Simulation summary

Q: What does r2SCAN give for MoCoGe [Pnma, #62]?
A: The E_form is -0.08 eV atom⁻¹.

Task: estimate the PBEsol result for Nb4AlC2 [R-3m, #166].
Answer: mean atomic volume 14.2 Å3/atom

Q: What does HSE06 give for barium dicarbide [C2/m, #12]?
A: The electron band mass is 0.55 m₀.

Task: estimate the PBEsol result for Sn3Ge2SiN8 [R3m, #160] (-0.5% uniaxial strain along [1-100]).
Answer: directionally averaged hole effective mass (harmonic mean) 0.646 m₀, energy difference ΔE with respect to the unstrained lattice 0.380 meV atom⁻¹ and uniaxial stress (tension positive) -1.803 GPa

Task: estimate the PBEsol result for ordered Sc0.5Al0.5N [R-3m, #166].
Answer: theoretical Eg (direct) 2.482 eV

Q: What does r2SCAN give for PdCo2Sn4 [C2/m, #12] (+0.8% biaxial strain in the (100) plane)?
A: The longest center-to-vertex distance in the Sn coordination polyhedron is 3.247 angstrom and the out-of-plane strain normal to (100) is -0.731 %.

Q: What does HSE06+D3 give for MgV2O2F8 [C2/m] (+1% biaxial strain in the (001) plane)?
A: The theoretical E_gap is 5.49 eV.

Q: What does MS-B86bl give for BaCu2P2 [P4/nmm, #129] (+3% biaxial strain in the (001) plane)?
A: The density of electronic states g(E) within roughly 0.2 eV on either side of the Fermi level is 0.416 states/eV per atom.

Task: estimate the r2SCAN result for rock-salt ZrN [Fm-3m] (+1.5% shear strain between [001] and [110]).
Answer: mean nearest-neighbour (NN) spacing 2.294 angstrom, shortest Zr–X distance (X in the first shell) 2.294 angstrom and longest center-to-vertex distance in the Zr coordination polyhedron 2.294 angstrom

Q: What does vdW-DF2 give for Al4Se4BrClI2 [P1] (on the lattice of Al4Te4BrClI2) (remark: doubtful)?
A: The directionally averaged hole effective mass (harmonic mean) is 1.158 m₀.

Q: What does WC give for PdNiIn4 [P4/mmm] (on the lattice of PdAuIn4)?
A: The theoretical E_gap is 0.00 eV.

Q: What does LDA give for KBaBi [F-43m, #216]?
A: The electron band mass is 0.19 m₀.

Q: What does PBEsol give for PbVO3 [P2_1/m, #11] (spins alternating (010) planes)?
A: The magnetization M is 0.00 Bohr magnetons per atom.

Task: estimate the HSE06 result for monoclinic disilver carbonate (-0.75% uniaxial strain along [100]).
Answer: theoretical Eg (direct) 2.681 eV

Task: estimate the r2SCAN-L result for CsRb2ReO4 [I-4] (remark: doubtful).
Answer: electron band mass 3.12 m₀

Task: estimate the r2SCAN result for Cs3RbLi2BiAs [P3m1, #156].
Answer: theoretical Eg (direct) 0.345 eV

Q: What does rev-vdW-DF2 give for TeAsI [C2/m, #12]?
A: The mean atomic volume is 31.9 Å3/atom.

Q: What does rVV10 give for Si6H16O4P2 [P-1, #2]?
A: The E_form is -0.52 eV atom⁻¹.

Task: estimate the HSE06 result for cesium bromodichloride [P6_3/mmc, #194] (+3% biaxial strain in the (0001) plane, other dimensions held) (remark: doubtful).
Answer: directionally averaged hole effective mass (harmonic mean) 2.777 m₀

Task: estimate the TM result for manganese mononitride [I4/mmm, #139] (+2% biaxial strain in the (001) plane, other dimensions held).
Answer: magnetization M 0.00 Bohr magnetons per atom

Task: estimate the rSCAN result for CoNiCu [P3m1, #156].
Answer: magnetization M 0.83 Bohr magnetons per atom

Task: estimate the MS-B86bl result for CoFeAs [F-43m, #216].
Answer: E_form 0.06 eV atom⁻¹

Q: What does r2SCAN give for Ti3Sn2N5 [C2/m, #12]?
A: The density of electronic states g(E) within roughly 0.2 eV on either side of the Fermi level is 0.454 states/eV per atom.

Task: estimate the r2SCAN+D3(BJ) result for Cu2NCl [P-6m2, #187].
Answer: magnetization M 0.23 Bohr magnetons per atom

Q: What does HSE06 give for Ga2AsTe [P6_3/mmc, #194]?
A: The lowest optical phonon frequency at Γ (imaginary shown as negative) is 27.49 cm-1.

Task: estimate the r2SCAN result for TiPd2Ag4 [C2/m, #12] (+0.5% uniaxial strain along [010]).
Answer: longest center-to-vertex distance in the Pd coordination polyhedron 3.126 angstrom

Task: estimate the HSE06 result for Co2TiSi2 [I4/mmm, #139].
Answer: stiffness matrix element C33 381.0 GPa, stiffness matrix element C44 97.69 GPa, VRH Poisson's ratio 0.274, aggregate compressional wave velocity VP 7.676 km/s, isotropic aggregate VS 4.283 km/s and elastic Debye temperature θD 614.0 K

Experimentally, unstrained AgInSe2 (I-42d) has a volume of 27.27 Å³/atom (diffraction).
Task: estimate the PET-OMAD-S (machine-learned potential) result for AISe [R-3m, #166] (+1% uniaxial strain along [11-20]).
Answer: mean atomic volume 21.7 Å3/atom

Q: What does PBEsol give for Mo3CAs [Cmcm, #63] (+1.5% biaxial strain in the (001) plane)?
A: The density of electronic states g(E) within roughly 0.2 eV on either side of the Fermi level is 0.758 states/eV per atom, the energy difference ΔE with respect to the unstrained lattice is 6.882 meV atom⁻¹ and the ⟨σ∥⟩ (tension positive) is 5.189 GPa.

Q: What does r2SCAN+SOC give for KRb5Ag2Br4 [C2/m, #12]?
A: The E_form is -1.30 eV atom⁻¹.

Task: estimate the GW (G0W0@r2SCAN) result for C10H8N2S2 [P21/c] (at 4 GPa).
Answer: theoretical Eg (direct) 4.233 eV

Task: estimate the rSCAN result for Pb2HfTiO6 [P4/mmm, #123] (remark: doubtful).
Answer: electron band mass 0.80 m₀